Calculations on cubic perovskite RbMnF3 [Pm-3m] with DFT-LDA yield a cell length a of 4.121 Å, a D_calc of 4.683 g/cm3, a mean distance to the closest neighbouring atom of 2.231 Å, a distance from rubidium to the closest atom in its first coordination shell of 2.914 Å and a maximum first-shell bond length around rubidium of 2.914 Å. In experiments on it, a = 4.242 Å (cubic perovskite) and the density is 4.32 g/cm³ (perovskite).
With GGA-PBE, we obtain for orthorhombic VW3Ge4Si4 [Imm2] a cell length a of 4.624 Å, a lattice parameter b of 9.250 Å, a length of lattice vector c of 8.078 Å, a D_calc of 9.664 g/cm3, a mean distance to the closest neighbouring atom of 2.629 Å and a distance from tungsten to the closest atom in its first coordination shell of 2.639 Å.
Calculations on rhombohedral BaSrF4 [R-3m] with GGA-PBEsol yield a cell length a of 4.213 Å, a length of lattice vector c of 20.60 Å, a D_calc of 4.735 g/cm3 and a mean distance to the closest neighbouring atom of 2.527 Å.
Calculations on monoclinic Ge2Sb2Se5 [Cm] (-0.8% biaxial strain parallel to (010)) with r²SCAN yield a cell length a of 12.61 Å, a lattice parameter b of 5.709 Å, a length of lattice vector c of 8.902 Å, a D_calc of 5.508 g/cm3, a mean distance to the closest neighbouring atom of 2.613 Å and a distance from germanium to the closest atom in its first coordination shell of 2.535 Å.
Calculations on tetragonal Mn3Co3Sn2 [P4mm] with GGA-PBEsol (remark: not the ground state) yield a cell length a of 3.823 Å, a length of lattice vector c of 7.188 Å, a D_calc of 9.154 g/cm3, a mean distance to the closest neighbouring atom of 2.580 Å, a distance from manganese to the closest atom in its first coordination shell of 2.543 Å and a maximum first-shell bond length around manganese of 2.717 Å.
Calculations on DyMn4Si2 [P42/mnm] with GGA-PBE yield a cell length a of 6.971 Å and a length of lattice vector c of 3.894 Å.
Calculations on LiPN2 [I-42d] (-1% biaxial strain in the (001) plane) with GGA-PBE yield a cell length a of 4.514 Å, a length of lattice vector c of 7.403 Å, a D_calc of 2.903 g/cm3, a mean distance to the closest neighbouring atom of 1.759 Å, a distance from phosphorus to the closest atom in its first coordination shell of 1.652 Å and a maximum first-shell bond length around phosphorus of 1.652 Å. In experiments on unstrained LiPN2 (I-42d), a = 4.575, c = 7.118 Å (diffraction).
With GGA-PBEsol, we obtain for Li2CoMnO4 [I-4m2] a cell length a of 3.970 Å, a length of lattice vector c of 8.198 Å, a D_calc of 4.928 g/cm3 and a mean distance to the closest neighbouring atom of 1.923 Å.
Calculations on corundum-type Mg4Ta2O9 [P-3c1] with GGA-PBE yield a cell length a of 5.207 Å, a length of lattice vector c of 14.17 Å, a D_calc of 6.018 g/cm3 and a mean distance to the closest neighbouring atom of 1.980 Å. Experimentally, Mg4Ta2O9 (P-3c1) has a = 5.161, c = 14.043 Å.
With GGA-PBEsol, we obtain for monoclinic Co3NiSi8 [C2/m] (-1% biaxial strain parallel to (001)) a cell length a of 12.36 Å, a lattice parameter b of 3.727 Å, a length of lattice vector c of 6.574 Å, a D_calc of 5.119 g/cm3, a mean distance to the closest neighbouring atom of 2.285 Å and a distance from silicon to the closest atom in its first coordination shell of 2.274 Å.
Calculations on hexagonal TaMoS4 [P-6m2] (at 6 gigapascals) with PBE+D3(BJ) yield a cell length a of 3.172 Å, a length of lattice vector c of 11.42 Å, a D_calc of 6.757 g/cm3, a mean distance to the closest neighbouring atom of 2.412 Å, a distance from molybdenum to the closest atom in its first coordination shell of 2.393 Å and a maximum first-shell bond length around molybdenum of 2.393 Å.
Calculations on westerveldite (FeAs) with GGA-PBEsol yield a cell length a of 5.383 Å, a lattice parameter b of 3.220 Å, a length of lattice vector c of 5.962 Å, a D_calc of 8.406 g/cm3 and a mean distance to the closest neighbouring atom of 2.304 Å. Experiment gives it a = 5.456, b = 3.328, c = 6.031 Å (4 K, neutron powder diffraction, on the paper's own axes) and a density of 7.86 g/cm³.
Calculations on tetragonal La2FeAlO6 [P4/mmm] (at 10 gigapascals) with GGA-PBE yield a cell length a of 3.766 Å, a length of lattice vector c of 7.592 Å, a D_calc of 7.041 g/cm3, a mean distance to the closest neighbouring atom of 2.034 Å, a distance from lanthanum to the closest atom in its first coordination shell of 2.663 Å and a maximum first-shell bond length around lanthanum of 2.676 Å.
Calculations on orthorhombic HfTi3O8 [Pmmm] (uniaxial [010] strain of -0.8%) with r²SCAN yield a cell length a of 3.043 Å, a lattice parameter b of 6.521 Å, a length of lattice vector c of 6.591 Å, a D_calc of 5.714 g/cm3, a mean distance to the closest neighbouring atom of 1.967 Å and a distance from titanium to the closest atom in its first coordination shell of 1.922 Å.
Calculations on rhombohedral SnC [R3m] (+0.75% biaxial strain parallel to (0001)) with GGA-PBE yield a cell length a of 3.622 Å, a length of lattice vector c of 43.95 Å, a D_calc of 6.522 g/cm3, a mean distance to the closest neighbouring atom of 2.207 Å, a distance from carbon to the closest atom in its first coordination shell of 2.205 Å and a maximum first-shell bond length around carbon of 2.213 Å.
Calculations on rhombohedral ZnCdGaAl3O8 [R3m] (+0.75% biaxial strain parallel to (0001)) with GGA-PBEsol yield a cell length a of 5.886 Å, a length of lattice vector c of 14.46 Å, a D_calc of 5.241 g/cm3, a mean distance to the closest neighbouring atom of 1.950 Å, a distance from gallium to the closest atom in its first coordination shell of 1.982 Å and a maximum first-shell bond length around gallium of 2.019 Å.
With GGA-PBE, we obtain for AlBN2 [P3m1] (-1.2% biaxial strain in the (0001) plane) a cell length a of 2.837 Å, a length of lattice vector c of 4.707 Å, a D_calc of 3.331 g/cm3, a mean distance to the closest neighbouring atom of 1.642 Å, a distance from nitrogen to the closest atom in its first coordination shell of 1.523 Å and a maximum first-shell bond length around nitrogen of 1.899 Å.
With GGA-PBE, we obtain for tetragonal Al2PSb [P-4m2] a cell length a of 4.139 Å, a length of lattice vector c of 5.880 Å, a D_calc of 3.407 g/cm3 and a mean distance to the closest neighbouring atom of 2.494 Å.
Calculations on orthorhombic TeF4 [P2_12_12_1] with PBE+D3(BJ) yield a cell length a of 5.486 Å, a lattice parameter b of 5.954 Å, a length of lattice vector c of 9.827 Å, a D_calc of 4.213 g/cm3, a mean distance to the closest neighbouring atom of 1.961 Å and a distance from tellurium to the closest atom in its first coordination shell of 1.883 Å. When it is measured, a = 5.36, b = 6.22, c = 9.64 Å (diffraction, on the paper's own axes) and the density is 4.22 g/cm³ (orthorhombic, single crystal, pycnometry).
With r2SCAN+rVV10, we obtain for trigonal ZrHf2SSe5 [P3m1] (uniaxial [0001] strain of +1%) a cell length a of 3.742 Å, a length of lattice vector c of 18.62 Å, a D_calc of 6.436 g/cm3, a mean distance to the closest neighbouring atom of 2.649 Å, a distance from selenium to the closest atom in its first coordination shell of 2.667 Å and a maximum first-shell bond length around selenium of 2.683 Å.
Calculations on rhombohedral ScGa2AlO6 [R3] (-2.25% biaxial strain parallel to (0001)) with GGA-PBEsol yield a cell length a of 4.928 Å, a length of lattice vector c of 13.65 Å, a D_calc of 5.331 g/cm3, a mean distance to the closest neighbouring atom of 1.902 Å, a distance from gallium to the closest atom in its first coordination shell of 1.905 Å and a maximum first-shell bond length around gallium of 2.068 Å.
Calculations on orthorhombic PbAs2S4 [Pnma] with GGA-PBE yield a cell length a of 9.491 Å, a lattice parameter b of 3.757 Å, a length of lattice vector c of 18.57 Å, a D_calc of 4.867 g/cm3, a mean distance to the closest neighbouring atom of 2.421 Å and a distance from arsenic to the closest atom in its first coordination shell of 2.277 Å. In the lab, PbAs2S4 (Pnma) shows a = 7.89, b = 4.19, c = 19.62 Å (diffraction, on the paper's own axes). In the lab, PbAs2S4 (sartorite, P21/c) shows a density of 4.98 g/cm³.
With PBE+D3(BJ), we obtain for rhombohedral Ca2N [R-3m] a cell length a of 3.562 Å, a length of lattice vector c of 18.78 Å, a D_calc of 2.274 g/cm3 and a mean distance to the closest neighbouring atom of 2.408 Å. In experiments on Ca2N (R-3m), a = 3.62 Å.
With GGA-PBEsol, we obtain for monoclinic Mn2PCl [Cm] a cell length a of 5.103 Å, a lattice parameter b of 2.956 Å, a length of lattice vector c of 7.625 Å, a D_calc of 5.090 g/cm3, a mean distance to the closest neighbouring atom of 2.237 Å and a cell angle beta (conventional cell) of 90.99 degrees.
Calculations on In3AlP4 [Amm2] with GGA-PBE yield a cell length a of 4.129 Å, a lattice parameter b of 8.261 Å, a length of lattice vector c of 11.69 Å, a D_calc of 4.127 g/cm3, a mean distance to the closest neighbouring atom of 2.480 Å and a distance from aluminum to the closest atom in its first coordination shell of 2.412 Å.
With GGA-PBE, we obtain for orthorhombic In3AsSb2 [Imm2] (uniaxial [100] strain of +0.75%) a cell length a of 4.632 Å, a lattice parameter b of 13.77 Å, a length of lattice vector c of 6.437 Å, a D_calc of 5.362 g/cm3, a mean distance to the closest neighbouring atom of 2.752 Å and a distance from indium to the closest atom in its first coordination shell of 2.685 Å.
Calculations on monoclinic VTi3Si2Ge2 [Pm] (+1.2% biaxial strain parallel to (010)) with r²SCAN yield a cell length a of 5.044 Å, a lattice parameter b of 3.625 Å, a length of lattice vector c of 6.625 Å, a D_calc of 5.428 g/cm3, a mean distance to the closest neighbouring atom of 2.502 Å and a distance from germanium to the closest atom in its first coordination shell of 2.540 Å.
With GGA-PBE, we obtain for alpha-Ge (at 3 gigapascals) a cell length a of 5.672 Å, a D_calc of 5.288 g/cm3, a mean distance to the closest neighbouring atom of 2.456 Å and a mean distance between the germanium site and the 4 closest atoms of 2.456 Å. Measurements on Ge (diamond, Fd-3m) at ambient pressure find a = 5.658 Å (table headed low temperature). Measurements on Ge (α, Fd-3m) at ambient pressure find a density of 5.32 g/cm³.
With GGA-PBEsol, we obtain for rhombohedral Cs4MnAs2Cl12 [R-3m] a cell length a of 7.278 Å, a length of lattice vector c of 35.47 Å, a D_calc of 3.556 g/cm3, a mean distance to the closest neighbouring atom of 2.646 Å, a distance from chlorine to the closest atom in its first coordination shell of 2.335 Å and a maximum first-shell bond length around chlorine of 2.725 Å.
With GGA-PBE, we obtain for BaPbZr2O6 [Pmm2] a cell length a of 4.213 Å, a lattice parameter b of 8.419 Å, a length of lattice vector c of 4.256 Å, a D_calc of 6.854 g/cm3, a mean distance to the closest neighbouring atom of 2.198 Å and a distance from lead to the closest atom in its first coordination shell of 2.544 Å.
Calculations on monoclinic Ga3Al2InSb6 [Cm] with GGA-PBEsol yield a cell length a of 6.216 Å, a lattice parameter b of 16.79 Å, a length of lattice vector c of 6.204 Å, a D_calc of 6.529 g/cm3, a mean distance to the closest neighbouring atom of 2.823 Å and a cell angle beta (conventional cell) of 119.4 degrees.
With GGA-PBEsol, we obtain for rhombohedral Mg2TiSiO6 [R3] a cell length a of 4.922 Å, a length of lattice vector c of 13.56 Å, a D_calc of 3.861 g/cm3, a mean distance to the closest neighbouring atom of 1.858 Å, a distance from titanium to the closest atom in its first coordination shell of 1.886 Å and a maximum first-shell bond length around titanium of 2.047 Å.